Simulation summary

crystal; space group; system; method; remark; result; observed
InAl2GaO6; R3; -; GGA-PBE; doubtful; hole mass (harmonic mean over directions) 1.712 m_e; -
SnSiS2Se2; -; sheet, +1.2% biaxial strain in its plane; HSE06@PBE; -; calculated band gap 0.91 eV; -
Ba2BiTaO6; Amm2; -; HSE06@PBE; -; calculated band gap 1.69 eV; Ba2BiTaO6 (R-3): band gap 3.2 eV (film, 40 nm, optical absorption)
WMoGeSi3; Amm2; +1% biaxial strain in the (100) plane, other dimensions held; GGA-PBEsol; -; "energy relative to the unstrained cell 4.670 meV/atom; mean in-plane stress, positive in tension 5.407 GPa"; -